NbAs (niobium arsenide) (No. 109), +1.5% uniaxial strain along [100] by PET-OMat-S+D3(BJ) (machine-learned potential) (remark: without LO-TO splitting) -> maximum zone-center phonon frequency (no LO-TO splitting) 286 cm^-1 [observed: unstrained NbAs (body-centred tetragonal, non-centrosymmetric (C4v), I41md): highest zone-centre phonon 275 cm⁻¹ (single crystal, 300 K, Raman spectroscopy)]
Hf1 Pt1 Si2 (No. 31) by rVV10 -> electronic DOS in a window of about ±0.2 eV centered on the Fermi energy 0.315 states/eV per atom
Hf3Ge3N8 (R3) by PBE -> a-axis lattice constant 10.14 Å, length of lattice vector c 6.451 Å, ρ_calc 7.505 g cm⁻³, mean nearest-neighbour distance 1.911 Å
H2 Hf1 O6 Te1 (No. 148) by PBE -> enthalpy of formation -1.49 eV atom⁻¹
N12 Ta5 V5 (No. 150) by r2SCAN+rVV10 -> total magnetic moment per atom 0.10 μ_B/atom
C1 O8 Si2 Sn1 (No. 5), +1.5% biaxial strain in the (010) plane by PBE -> cell volume per atom 13.0 Å^3/atom
TiSi (Cmmm) by PET-OMat-S (machine-learned potential) -> cell volume per atom 14.6 Å^3/atom
Ba2 O6 Sn1 Ti1 (No. 225) by PBE (remark: without LO-TO splitting) -> maximum zone-center phonon frequency (no LO-TO splitting) 715 cm^-1
SrCaZrTiO6 (P-42c), -1% uniaxial strain along [001] by LDA -> cell volume per atom 12.0 Å^3/atom
Mo1 Se4 W1, two-dimensional (2D) nanosheet, +4.5% biaxial strain in its plane by HSE06@PBE -> theoretical smallest direct gap 1.673 eV
SiGe (P63/mmc) by PBEsol -> cell volume per atom 17.7 Å^3/atom
Au2 Ni3 Sb2 (No. 8) by PBE -> cell volume per atom 17.1 Å^3/atom